* La₂S₂Te (space group P3̄m1, No. 164): SevenNet-0 (machine-learned potential) atomic volume 30.5 Å³/atom
* CoY₅Sb₃ (space group P6₃/mcm, No. 193): DFT-PBE atomic volume 25.6 Å³/atom
* Cd2SSe (space group Pmc21): DFT (LDA) atomic volume 25.9 Å³/atom
* Fe6GeSi (space group P4/mmm), -2% biaxial strain in the (001) plane: DFT-PBE atomic volume 11.6 Å³/atom
* MnB₄ (space group Pnnm, No. 58), spins alternating (110) planes: DFT-PBE atomic volume 7.3 Å³/atom [measured: MnB4 (C2/m): volume 7.33 Å³/atom (diffraction)]
* m-HfO₂: AM05 atomic volume 11.4 Å³/atom [measured: volume 11.53 Å³/atom (diffraction)]
* Li2PbNb2O7 (space group I4/mmm): DFT-PBE atomic volume 12.2 Å³/atom
* Al₅GaAs₆ (space group Pmm2, No. 25), +2% uniaxial strain along [010]: DFT-PBEsol atomic volume 23.1 Å³/atom
* P₂O₃ (space group P3̄m1, No. 164), at 3 GPa: DFT-PBE atomic volume 10.7 Å³/atom [measured: P2O3 (P21/m) at ambient pressure: volume 16.60 Å³/atom (diffraction)]
* In3GaSb4 (space group R3m): DFT-r2SCAN atomic volume 33.7 Å³/atom
* CdPt₂Ca (space group Fm3̄m, No. 225): optB88-vdW atomic volume 19.3 Å³/atom
* HfTiCN (space group R3m, No. 160): DFT-PBEsol atomic volume 10.8 Å³/atom
* Ni₇Co₂Fe₂Mn (space group P4̄m2, No. 115): vdW-DF-cx atomic volume 10.7 Å³/atom
* CoFe₂ (space group Fmmm, No. 69), -0.75% biaxial strain in the (010) plane: DFT-PBEsol atomic volume 10.8 Å³/atom
* CdHgZn2Se4 (space group P3m1), -1% biaxial strain in the (11-20) plane: MACE-MPA-0 (machine-learned potential) atomic volume 26.8 Å³/atom
* TiS₂ (space group P3̄m1, No. 164): r²SCAN+rVV10 atomic volume 19.2 Å³/atom [measured: volume 19.14 Å³/atom (diffraction)]
* Sb₄O₅S₅ (space group P1̄, No. 2): SevenNet-0 (machine-learned potential) atomic volume 23.0 Å³/atom
* HfSi₂O₆ (space group C222, No. 21): DFT-PBEsol atomic volume 17.0 Å³/atom
* half-Heusler ScAuSn (space group F-43m), +1.5% uniaxial strain along [001]: CHGNet 0.3.0+D3(BJ) (machine-learned potential) atomic volume 22.1 Å³/atom [measured: unstrained ScAuSn (F-43m): volume 22.04 Å³/atom (diffraction)]
* InGa3N4 (space group P3m1), -2.4% uniaxial strain along [0001]: MACE-MPA-0 (machine-learned potential) atomic volume 12.5 Å³/atom
* Sn₂AuCu₅ (space group Amm2, No. 38), +0.5% biaxial strain in the (010) plane: DFT-PBEsol atomic volume 14.8 Å³/atom
* Hf4TaN5 (space group I4/mmm): DFT-PBE atomic volume 11.5 Å³/atom
* Pd2InAl3 (space group Fmm2): vdW-DF atomic volume 18.6 Å³/atom
* PtTe₂ (space group P3̄m1, No. 164): rev-vdW-DF2 atomic volume 25.1 Å³/atom [measured: volume 24.43 Å³/atom (diffraction)]